Calculated properties

Zr4Al2CO (P-31m) | PBEsol | cell volume per atom: 16.3 Å³ per atom
Ba2Al4AsP3 (P2_1), ε_[100] = -1%, uniaxial | HSE06 | calculated direct gap Eg,dir: 1.661 eV
WC-type MoP, biaxially strained by -2.4% in the (0001) plane | optB88-vdW (remark: without LO-TO splitting) | highest optical phonon frequency at Γ: 407 cm^-1 [lab value: unstrained MoP (P-6m2): highest zone-centre phonon = 409 cm⁻¹ (single crystal, Raman at room temperature)]
MnS (P63/mmc), at 9 GPa | PBE | total magnetic moment per atom: 0.00 μB per atom
brucite MgH2O2 (P-3m1), +2.25% shear strain between [0001] and [1-100] | rev-vdW-DF2 (remark: doubtful) | lowest zone-center optical phonon frequency (negative if imaginary): 229.3 cm^-1
RhCo7 (C2/m) | PBEsol | unit-cell edge length a: 8.636 Å | unit-cell parameter b: 4.984 Å | length of lattice vector c: 4.303 Å | density: 9.813 g/cm^3 | average nearest-neighbor distance: 2.446 Å | angle between the a and c axes of the conventional cell: 109.6 deg
η2-AlCu, biaxially strained by +2.4% in the (100) plane | AM05 | calculated VBM–CBM gap: 0.00 eV [lab value: unstrained AlCu (C2/m): band gap = 0 eV (metallic, no gap)]
Fe3CoNi2 (P4/mmm), biaxially strained by -1% in the (001) plane | PBE | (001) out-of-plane strain: 1.146 %
PdCo (P-3m1) | LDA | DOS within ~0.2 eV of EF: 0.886 states/eV per atom | mean Fermi speed: 3.668 10⁵ m/s | spin polarization near the Fermi level: -54.65 % | maximum local spin moment: 1.825 Bohr magnetons [lab value: Co0.5Pd0.5 (alloy, Fm-3m): ordered moment = 1.97 μB (for Co, magnetic diffuse neutron scattering)]
cubic BaZrO3 | revPBE (remark: doubtful) | hole conductivity effective mass (directional harmonic mean): 1.258 m₀
TaVS5 (Pm), at 10 GPa | LDA | DOS within ~0.2 eV of EF: 0.547 states/eV per atom
Ti3Al (P63/mmc), -2.25% biaxial strain in the (0001) plane | r2SCAN | lowest zone-center optical phonon frequency (negative if imaginary): 156.4 cm^-1